DFT results

We ran r2SCAN, from the Fermi surface on WRh$_{5}$ in #189 and found that its average Drude plasma frequency is 5.12 eV. We ran HSE06 on In2W3O12 in Pbcn and found that its calculated min. direct gap is 6.25 eV, its bandgap calculated with spin–orbit coupling (SOC) is 6.17 eV, its D$_{calc}$ is 4.98 g cm⁻³ and its formation energy ΔE$_{cp}$ relative to the most competing phases is -36 meV atom⁻¹. We ran r²SCAN on LaAgTl$_{2}$ in #139 and found that its volume is 26.6 Å³/atom. When GaTe in R3m is calculated with HSE06+D3, the calculated min. direct gap is 1.33 eV, the bandgap calculated with spin–orbit coupling (SOC) is 0.54 eV, the D$_{calc}$ is 5.71 g cm⁻³ and the formation energy ΔE$_{cp}$ relative to the most competing phases is 6 meV atom⁻¹. When GaTe (P63/mmc) is measured, the smallest direct gap is 1.45 eV (film, optical transmission). When GaTe (layered, C2/m) is measured, the band gap is 1.66 eV (300 K). When GaTe (monoclinic, C2/m) is measured, the density is 5.44 g/cm³. We ran r²SCAN on Pd$_{5}$Au$_{2}$ in #12 and found that its volume is 15.7 Å³/atom. We ran r²SCAN on the CaPr$_{2}$Sn$_{2}$(110) surface in #127 and found that its work function Φ is 2.79 eV. When MnFe2B4 in Immm is calculated with r²SCAN, the maximum local moment m$_{max}$ is 2.41 Bohr magnetons, the saturation magnetisation μ_0M_s is 0.00 T, the magnitude of the spin polarisation P at the Fermi energy is 0.00 % and the energy gain of the FM state over the most stable alternative spin configuration is -34 meV per magnetic atom. We ran HSE06+D3 on tetradymite-type Sb2Te2Se in R-3m (temperature: 300) and found that its κ$_{ph}$ at room temperature along the most thermally conductive direction, from the BTE at the HSE06 level is 3.19 W/(m·K), its direction-averaged LTC in the isotopically pure limit at room temperature (phonon BTE at the HSE06 level) is 2.37 W/(m·K), its fractional four-phonon scattering rate Γ$_{4}$/Γ$_{tot}$ of heat-carrying phonons at room temperature from the HSE06 Boltzmann transport equation (BTE) is 10.0 %, its κ-weighted median phonon MFP (HSE06, BTE, 300 K) is 21.6 nm, its lattice thermal conductivity κ$_{a}$ at room temperature (Boltzmann transport, HSE06 hybrid functional) is 3.19 W/(m·K) and its lattice thermal conductivity along the b axis at room temperature from the Boltzmann transport equation with HSE06 is 3.19 W/(m·K). We ran r2SCAN, with independent particles on Y$_{3}$TiN$_{4}$ in #65 and found that its imaginary refractive index k of the film at 365 nm is 1.21 and its thin-film refractive index (n) at λ = 365 nm is 2.54. We ran DD-r2SCANH with spin-orbit coupling on InGaSeS$_{2}$ in #36 and found that its minimum direct energy gap less the fundamental gap with the dielectric-dependent hybrid DD-r²SCANH is 0.10 eV. We ran r²SCAN on the Bi$_{2}$Ga$_{4}$O$_{9}$(001) surface in #55 and found that its surface energy is 0.80 J m⁻². We ran linear response in r2SCAN on YMg$_{2}$In$_{3}$ in #47 (spin-orbit: if heavy) and found that its r2SCAN electron-phonon coupling constant λ including any spin-orbit correction is 0.56.